Simulation summary

[r²SCAN] Pd16S7 in I-43m: density = 8.72 g/cm³, energy above competing phases = 152 meV/atom, cohesive energy = 3.92 eV/atom, states at Fermi level = 0.59 per eV per atom
[r2SCAN+rVV10 with independent particles and HSE06's gap] In2ZrBr3Cl3 in R3: electronic permittivity by independent particles = 4.69, Abbe number = 11.4, spread of the onset of absorption between polarisations = 0.04 eV, limiting solar efficiency of a film 500 nm thick = 2.0 %, absorption coefficient at 589 nm = 0.00 per μm
[rev-vdW-DF2] WB2Se2S2 in P3m1: volume = 17 Å³ per atom
[r2SCAN+rVV10] Ba3PbCl8 in I4/mmm: highest vibration at Γ, without the longitudinal shift = 200 cm⁻¹, strongest Raman line between 120 and 400 cm⁻¹ = 175 cm⁻¹, scattering efficiency of the strongest Raman line between 120 and 400 cm⁻¹ = 164.6 10⁻⁹ per cm and steradian, scattering efficiency of all the Raman lines between 120 and 400 cm⁻¹, longitudinal ones aside = 274.2 10⁻⁹ per cm and steradian, share of the strongest Raman line between 120 and 400 cm⁻¹ in the spectrum's area = 54 %
[r2SCAN+rVV10] BaZnI in P-3m1: least plasma energy over polarisations = 0.23 eV, share of sunlight that a flat surface absorbs = 65 %, plasmonic quality −ε1/ε2 at 633 nm = 0.00, reflectance at 633 nm = 41 %
[r²SCAN] BaSrPt in F-43m: density = 6.51 g/cm³, energy above competing phases = 43 meV/atom, cohesive energy = 3.85 eV/atom, states at Fermi level = 0.31 per eV per atom
[GGA-PBEsol] cubic NiP2 in Pa-3: volume = 13 Å³ per atom [measured: NiP2 (C2/c): volume 14.50 Å³/atom (diffraction)]
[HSE] ZnIr2Te4 in Fd-3m: theoretical band gap = 1.0 eV
[r2SCAN+rVV10] Rb2Pt in P6_3/mmc: net moment = 0.0 μB per atom
[HSE] CsPb2Ta3O10 in P4/mmm: theoretical least direct gap = 4.12 eV
[r²SCAN] AgHgAuI4 in I-4: electronic permittivity by r2SCAN = 6.01
[r²SCAN] Rb2K5ZnSn in P-6m2: energy of formation = -0.1 eV per atom
[r²SCAN] AuCrS2 in R-3m: density-of-states mass of the electrons = 2.12 mₑ, electron mass in the lightest direction = 0.52 mₑ, electron mass in the heaviest direction = 0.75 mₑ, electrons' distance to the next band at their edge = 0.77 eV, density-of-states mass of the holes = 1.13 mₑ, hole mass in the lightest direction = 0.49 mₑ
[r²SCAN] K2MgCl4 in P2_1: energy of formation = -2.2 eV per atom
[r2SCAN+rVV10] PdOsAs2Se2 in P2_1: static permittivity = 37
[r2SCAN+rVV10] Bi3O2SI3 in P4mm: net moment = 0.0 μB per atom
[r²SCAN] RbBe2F5 in C2: energy of formation = -3.4 eV per atom
[r2SCAN+rVV10, for the best-conducting or the mean polarisation] PdBi2 in Fm-3m: energy of the lowest plasmon for the best-conducting or the mean polarisation = 14.30 eV
[r²SCAN] LaPaO4 in R-3m, temperature: 300: share of the heat-carrying phonons' scattering that is by four-phonon collisions at 300 K by the Boltzmann equation in r2SCAN = 3 %, free path beyond which half of the heat is carried at 300 K by the Boltzmann equation in r2SCAN = 29.8 nm
[r2SCAN+rVV10] AcAuBi2 in P4/nmm: theoretical band gap = 0.0 eV
[GGA-PBEsol] KTiO2 in R-3m: volume = 12 Å³ per atom
[AMSET in r2SCAN] SrS2 in I4/mcm, temperature: 300, carriers: holes, doping: 19: mobility of holes at 300 K by AMSET = 27 cm²/(V s), Seebeck coefficient with 10¹⁹ holes per cm³ at 300 K by AMSET = 240 μV/K, peak power factor with holes at 300 K by AMSET = 5.9 μW/(cm K²)
[BEEF-vdW] NaLaO2 in Fd-3m, compare: structure: formation energy in BEEF-vdW = -2.672 eV per atom, spread of the formation energy over BEEF-vdW's ensemble = 0.259 eV per atom, spread of the energy above the lower structure in its try's report = 20 meV per atom, share of the ensemble in which it lies below the lower structure in its try's report = 0.0 %
[r²SCAN] B2 PdAl in Pm-3m: ratio of the second-greatest to the greatest of the three principal plasma energies = 1